Simulation summary

L12-ordered CoNi3 was studied in PBE, where its ΔHf equals 0.0 eV/atom. KBaNb2O6 (P4/mmm, No. 123) was studied in r²SCAN, where its ΔHf equals -3.0 eV/atom. Within r²SCAN+U+rVV10, NaMnO2 (Pnma, No. 62) is found to have a magnetic moment per atom of 0.0 μ_B/atom. Within r²SCAN+rVV10, K2GeAs2 (Ibam, No. 72) is found to have a V/N of 30 Å³ per atom. Experiment gives K2GeAs2 (Ibam) a volume of 30.58 Å³/atom (diffraction). Within r²SCAN+rVV10, TeO2 (P-421m) is found to have a ΔHf of -1.1 eV/atom. As measured, TeO2 (P41212) has a formation enthalpy of -77.58 kcal/mol (291 K). Within PBE, Li2MnO2 (P-3m1) is found to have a V/N of 9 Å³ per atom. In the lab, it shows a volume of 9.38 Å³/atom (diffraction). Within PBE, MnUO4 (Imma, No. 74) is found to have a V/N of 13 Å³ per atom. As measured, it has a volume of 13.06 Å³/atom (diffraction). KAgC2 (P4/mmm, No. 123) was studied in r²SCAN+rVV10, where its V/N equals 23 Å³ per atom. Within PBE, La4Ni3Zn5 (Pm, No. 6) is found to have a ρ of 7.13 g/cc, an energy above the convex hull of competing phases of 16 meV per atom, a cohesive energy per atom of 3.43 eV/atom and a density of states at the Fermi level of 0.62 per eV per atom. Cs3Na2Cl5 (P4/mmm) was studied in r²SCAN+rVV10, where its V/N equals 35 Å³ per atom. CsPbI3 (P-1, No. 2) was studied in r²SCAN+rVV10, where its V/N equals 49 Å³ per atom. Experiment gives CsPbI3 (Pnma) a volume of 44.51 Å³/atom (295 K, diffraction). tetragonal RbCrF3 perovskite was studied in r²SCAN+U+rVV10, where its V/N equals 15 Å³ per atom.